Computed values

| Compound | Symmetry | Case | Functional | Calculated bandgap [eV] | observed |
|---|---|---|---|---|---|
| Ba2HfO4 | I4/mmm | - | HSE06@PBE | 5.04 | - |
| rhombohedral InGaSSe | R3m | nanosheet, 1 layer | rev-vdW-DF2 | 1.81 | - |
| rhombohedral BiI$_3$ | - | nanosheet, 1 layer | LDA | 2.46 | BiI3 (6-layer polytype, R-3): band gap = 2.8 eV (film, 1 layer, scanning tunnelling spectroscopy) |
| trigonal Mg$_6$SeS$_5$ | P31m | - | HSE06@PBE | 4.28 | - |
| monoclinic In$_4$GaAlAsP$_5$ | Cm | - | PBE | 0.62 | - |
| VCr$_3$O$_4$Br$_4$ | - | nanosheet | PBE | 0.00 | - |
| tetragonal Co$_2$Ni$_2$Al$_3$In | I4mm | - | revPBE | 0.00 | - |
| trigonal Ge$_2$Bi$_2$Se$_5$ | P$\bar{3}$m1 | nanosheet, 2 layers | PBE0@PBE | 1.36 | - |
| WMo3 | R-3m | (0001) surface, 3.7 Å film | PBE | 0.00 | - |
| monoclinic AlIn$_3$P$_2$As$_2$ | Pm | - | PBE0 | 1.85 | - |
| trigonal Al$_2$NP(11$\bar{2}$0) surface | P3m1 | 6.9 Å film | LDA | 1.57 | - |
| tetragonal CuSnO$_2$ | P4mm | - | vdW-DF | 0.00 | - |